formula; symmetry; case; functional; result; experimental value
La2YO4; Fd-3m; -; r²SCAN; "density ρ 5.67 g/cm^3; decomposition energy (negative if stable) 215 meV atom⁻¹; cohesive energy (E_coh) 6.69 eV atom⁻¹; DOS at E_F 0.25 per eV per atom"; -
VMoO5F; P-1; -; r2SCAN+U; bulk modulus B_0 36 GPa; -
TiZnLi2O4; No. 12; nonmagnetic calculation; r2SCAN+U; computed E_gap 2.45 eV; -
ordered In0.2Al0.8N; No. 36; -; HSE06; "computed smallest valence-to-conduction band separation at the same k-point 3.37 eV; computed E_g (with SOC) 3.37 eV; density ρ 4.31 g/cm^3; decomposition energy (negative if stable) 64 meV atom⁻¹"; In0.2Al0.8N (alloy, P63mc): band gap 4.24 eV (film, along c, 300 K, spectroscopic ellipsometry)
KLiC12; P6/mmm; -; r²SCAN; formation energy per atom -0.03 eV atom⁻¹; -
molybdic anhydride; No. 13; wavelength: 355, thickness: 2000, diameter: 50, bias: 3, gap: HSE06, bands: semilocal; a photodiode's simulation (drift-diffusion, with HSE06's gap and AMSET on r2SCAN's bands); "photodiode cut-off frequency 0.43 GHz; quantum efficiency at a wavelength of 355 nm 80 %; η × f_3dB 0.35 GHz; photodiode saturation current density 436.9 A/cm²"; -
RbBaInMoO6; F-43m; -; r2SCANh; "computed smallest valence-to-conduction band separation at the same k-point 3.52 eV; density ρ 6.43 g/cm^3; decomposition energy (negative if stable) 78 meV atom⁻¹"; -
MgPdSn; R-3m; -; r2SCAN, from the optical spectrum; Drude plasma frequency 5.52 eV; -